Zr4Ni2N (Fd-3m): calculated and measured properties

Lattice constant a. In the lab it is 12.17 Å (powder, X-ray diffraction). Calculations give 12.19 Å with r2SCAN.